According to DFT-HSE06, neodymium orthoarsenate (NdAsO4) (No. 14) (remark: 4f levels left out) has a calculated E_gap of 6.2 eV.

At the DFT-r2SCAN level, FeCoB2 (102) (No. 26) (remark: on the FeB side of (102), O next to Fe, H to B, Co and Fe) shows a dissociation barrier of adsorbed H2O (r2SCAN) of 1.10 eV, an energy barrier for dissociating gaseous H2O on the surface (r²SCAN) of 0.47 eV, an E_ads(dissociated H2O, adjacent fragments, r2SCAN) of -0.16 eV and a transition-state (TS) energy for H2O splitting at the r2SCAN level of 0.475 eV.

According to DFT-r2SCAN, NaPt4Ga2 (211) (No. 136) has a surface energy per unit area of 1.3 J/m^2.

At the r²SCAN+rVV10 level, the neutral V_In defect in In4SbS3 (No. 139) shows a M_tot(with vacancy) − M_tot(pristine) of 0.00 μ_B.

At the r²SCAN+rVV10 level, Rb2In7Bi (No. 115) shows a theoretical density of 6.23 g/cm³, an energy relative to the most stable decomposition products of 20 meV/atom, a crystal binding energy relative to isolated atoms of 2.51 eV atom⁻¹ and a density of states at the Fermi level of 0.38 per eV per atom.

According to r²SCANh, RuGa15Bi8P8 (No. 1) has a magnetization M of 0.0 μ_B/atom.

According to DFT-r2SCAN, ZnBeGe2N4 (230) (No. 7) (remark: may be polar) has a surface energy per unit area of 2.1 J/m^2.

According to HSE06+D3, AgZnGaSe3 (Cm) has a calculated E_gap of 1.2 eV.

According to DFT-r2SCAN, LuAgSn (No. 189) has a B_0 of 84 GPa.

According to DFT-r2SCAN, TiTa3N4 (310) (No. 221) (remark: perhaps lowered by a distortion) has a surface energy per unit area of 1.6 J/m^2.

According to rev-vdW-DF2, CrICl2 (No. 12) has an interlayer slip barrier per unit area of 2.13 meV Å⁻² and a sliding energy barrier (higher value if there are two interlayer gaps) of 2.13 meV Å⁻².

At the DFT-r2SCAN level, BaAu2As4 (Fddd) shows a magnetization M of 0.0 μ_B/atom.

At the DFT-r2SCAN level, LaZn3As3 (Pnma) shows a modulus of rigidity of 40 GPa and a Young's modulus of 101 GPa.

According to DFT-r2SCAN, Ti3GeC2 MAX phase (face: (0 0 1), rich: C) has a surface formation energy of the most stable termination of the (001) facet at the upper limit of the carbon chemical potential of 1.91 J/m^2 and a work function of the energetically preferred (001) termination in the carbon-rich limit of 5.55 eV.

According to DFT-r2SCAN, CoOs (No. 51) has a mean energy for a set of vacant lattice sites of 2.15 eV.

At the r²SCAN+rVV10 level, ilmenite-type sodium metaniobate (nonmagnetic calculation) shows an average volume per atom of 13 Å³/atom. When NaNbO3 (R-3) is measured, the volume is 12.83 Å³/atom (diffraction).

According to DFT-r2SCAN, ReSbO6 (R-3) has an average volume per atom of 12 Å³/atom.

According to DFT-r2SCAN, Cs2SmF5 (No. 62) has a B_0 of 36 GPa.

According to DFT-r2SCAN, TaMn2Al5 (I4/mmm) has an elongation of the equilibrium morphology of 1.02, a Wulff shape flatness of 1, a relative area of the most exposed facet family in the Wulff construction of 84 %, a surface energy weighted by Wulff facet area fractions of 1.49 J/m^2, a formation energy E_f of 5 nm NPs of -0.129 eV atom⁻¹ and an equilibrium crystal shape (ECS) sphericity Ψ of 0.90.

At the DFT-r2SCAN level, Hf2NiAl3 (02-21) (No. 166) shows a work function Φ of 4.1 eV.

At the DFT-r2SCAN level, Cu2InAlSe4 (110) (No. 82) shows a surface energy per unit area of 0.6 J/m^2.

At the DFT-HSE06 level, Cd5TeS4 (No. 8) shows a calculated smallest direct gap of 1.26 eV, a calculated fundamental gap including spin–orbit effects of 1.19 eV, a theoretical density of 4.98 g/cm³ and an energy relative to the most stable decomposition products of 27 meV/atom. Experimentally, CdS0.8Te0.2 (alloy) has an optical gap of 2.0 eV (film, direct allowed transition, Tauc plot). Experimentally, CdS0.8Te0.2 (alloy, wurtzite, P63mc) has an optical gap of 2.0 eV (film, direct allowed transition, optical transmission).

According to r²SCAN+DMFT at 600 K with a fixed double counting, paramagnetic, Lu2Co2Al (Immm) (double counting: fixed, kelvin: 600) has a paramagnetic DMFT band gap of 0.0 eV, a m*/m_band (DMFT) of 1.22 and a largest long-lived local moment along one axis in paramagnetic DMFT of 0.15 μ_B.

At the DFT-r2SCAN level, ZnAlON (No. 29) shows a modulus of rigidity of 82 GPa and a Young's modulus of 213 GPa.